Calculations on orthorhombic K2PtTe (Cmcm) with HSE yield a calculated minimum direct band gap of 0.74 eV. Calculations on rock-salt lithium hydride with HSE yield a calculated minimum direct band gap of 3.97 eV. Calculations on CaIn4I6 (P4/mnc) with r2SCAN+rVV10 yield a calculated minimum direct band gap of 1.66 eV. Calculations on Ba2HgAs2 (Pmm2) with HSE yield a calculated minimum direct band gap of 0.54 eV. With r2SCAN+rVV10, we obtain for Na2AuSb (Cmcm) a calculated minimum direct band gap of 0.56 eV. With HSE06+D3, we obtain for rhombohedral Li2Be2Se3 (R-3m) a calculated minimum direct band gap of 2.02 eV, a crystal density of 3.67 g cm⁻³ and a formation energy ΔE_cp relative to the most competing phases of 214 meV atom⁻¹. Calculations on trigonal cesium antimony chloride (P-3m1) with HSE yield a calculated minimum direct band gap of 3.00 eV. Measurements on Cs3Sb2Cl9 (orthorhombic beta phase, Pnma) find an optical gap of 2.86 eV (UV-vis absorption). With HSE, we obtain for cubic silver(I) chloride (Pm-3m) a calculated minimum direct band gap of 3.58 eV. In experiments on AgCl (Fm-3m), the smallest direct gap is 5.1 eV (roughly, at an unstated temperature, from the absorption edge). With HSE, we obtain for monoclinic CaCuBO3 (P21/m) a calculated minimum direct band gap of 2.91 eV. Calculations on rhombohedral Bi(HCO2)3 (R3m) with HSE yield a calculated minimum direct band gap of 5.74 eV and a calculated E_g^SOC of 3.98 eV. Calculations on cubic LiLaS2 (Fd-3m) with r²SCAN yield a calculated minimum direct band gap of 2.63 eV. With r²SCAN, we obtain for rhombohedral KLuO2 (R-3m) a calculated minimum direct band gap of 4.30 eV.